DFT results

Calculations on Th5Sn3 [P63/mcm] with SevenNet-l3i5 (machine-learned potential) yield a bulk modulus of 66 GPa. With PET-OMAD-S (machine-learned potential), we obtain for CuPt-type In0.5Ga0.5As (-0.5% biaxial strain parallel to (0001)) a mean atomic volume of 25 Å³ per atom. With DFT-PBEsol, we obtain for In2Ga3AlN6 [Cm] (-0.75% biaxial strain in the (100) plane) a longest In–neighbour distance in the first coordination sphere of 2.175 angstrom and a perpendicular strain ε_⊥ along the (100) normal of 0.375 %. Calculations on ordered Zr0.5Ti0.5O2 [C2/m, monoclinic] (+1.5% biaxial strain parallel to (010)) with DFT-r2SCAN (remark: without LO-TO splitting) yield a maximum zone-center phonon frequency (no LO-TO splitting) of 827 cm-1. In experiments on unstrained Zr0.5Ti0.5O2 (zirconium titanate, Zr/Ti disordered, Pbcn), the highest zone-centre phonon is 790 cm⁻¹ (powder, Raman spectroscopy). With DFT (LDA), we obtain for GeSe2 [P-3m1] a D(E) averaged from about 0.2 eV below to about 0.2 eV above E_F of 0.344 states/eV per atom and a mean magnitude of the group velocity on the Fermi surface of 3.392 10⁵ m/s. Calculations on HfTaSe4 [C2/m, monoclinic] (-2% biaxial strain parallel to (001)) with DFT (LDA) yield a D(E) averaged from about 0.2 eV below to about 0.2 eV above E_F of 0.355 states/eV per atom. With RPBE, we obtain for face-centered cubic nickel ([001] axis strained uniaxially by +1.6%) a magnetic moment of 0.6 μB/atom. Experiment gives unstrained Ni (Fm-3m) a saturation moment per atom of 0.605 μB (0 K, absolute saturation). With PET-OMat-S (machine-learned potential), we obtain for MgSc2C2 [P-6m2] a mean atomic volume of 16 Å³ per atom. With DFT-PBEsol, we obtain for TaTi3Si3Ge [Pmm2, orthorhombic] a D(E) averaged from about 0.2 eV below to about 0.2 eV above E_F of 0.605 states/eV per atom. Calculations on K4PbI6 [Pbam, orthorhombic] (in the Tl4PbI6 lattice) with HSE03 yield a computed lowest direct band-gap energy E_dir of 3.623 eV. With DFT-r2SCAN, we obtain for Zr2Nb3N5 [R-3m, rhombohedral] (pressurized to 3 GPa) a (V − V_0)/V_0 of -0.984 %. Calculations on NaLiSiH6 [F-43m, cubic] with DFT-PBE yield a C44 of 21.69 GPa, an isotropic Poisson ratio (VRH) of 0.220, a longitudinal wave velocity of the polycrystalline aggregate of 6.898 km/s, a polycrystalline transverse sound velocity of 4.135 km/s and an elastic Debye temperature θ_D of 637.3 K. With PBE+D3(BJ), we obtain for tetragonal bismuthyl chloride [P4/nmm, tetragonal] a min. optical phonon freq. at Γ (imag. as negative) of 68.20 cm-1. With RPBE, we obtain for B2 cobalt monosilicide a largest on-site spin moment of 0.664 μB. With PBE+D3(BJ), we obtain for ordered Mo0.5W0.5PCl [P-6m2, hexagonal] a mean atomic volume of 17 Å³ per atom. Calculations on ordered CdS0.4Se0.2Te0.4 [R3m, rhombohedral] with DFT-HSE06 yield a computed lowest direct band-gap energy E_dir of 0.858 eV. Calculations on Mn2P2O7 [C2/m] (started as C2) with DFT (LDA) (remark: not the ground state) yield a D_calc of 3.905 g/cc, an average nearest-neighbor distance ⟨d_NN⟩ of 1.630 angstrom, an a of 6.530 angstrom, a lattice parameter b of 8.416 angstrom, a lattice constant c of 4.503 angstrom and an angle β between the conventional lattice vectors a and c of 102.7 degrees. In experiments on it, the density is 3.7 g/cm³ and a = 6.62, b = 8.578, c = 4.538 Å (powder, 296 K, X-ray diffraction, on the paper's own axes). Calculations on YTlSSe [R3m, rhombohedral] with DFT-PBE yield a mean atomic volume of 28 Å³ per atom. Calculations on brookite titanium(IV) oxide ([010] axis strained uniaxially by -0.5%) with DFT-PBE yield a longest Ti–neighbour distance in the first coordination sphere of 2.093 angstrom and a mean ε_trans of 0.172 %. With mBJ, we obtain for ordered Hf0.25Zr0.25Ti0.5O2 [Imm2, orthorhombic] (+1.6% biaxial strain parallel to (001)) a harmonic average of the effective mass of holes over crystal directions of 2.774 m_e. With DFT-PBEsol, we obtain for MnMoP2 [P-6m2, hexagonal] (pressurized to 3 GPa) a D(E) averaged from about 0.4 eV below to about 0.4 eV above E_F of 0.509 states/eV per atom and a largest on-site spin moment of 1.384 μB. With PET-OMat-S (machine-learned potential), we obtain for IrRhAl2 [P4/mmm, tetragonal] a mean atomic volume of 14 Å³ per atom. Calculations on ZrSnPtSe6 [R3, rhombohedral] with MS2 (remark: doubtful: it includes the strain energy of another functional's geometry) yield a formation energy from the elements of -0.7 eV per atom. Calculations on a 2D slab of MoSeTe (biaxial in-plane strain ε = +1%) with DFT-PBE yield an average nearest-neighbor distance ⟨d_NN⟩ of 2.618 angstrom, a distance between the outermost atomic planes of 3.454 angstrom, a smallest first-neighbour distance of tellurium of 2.724 angstrom and a longest Te–neighbour distance in the first coordination sphere of 2.724 angstrom.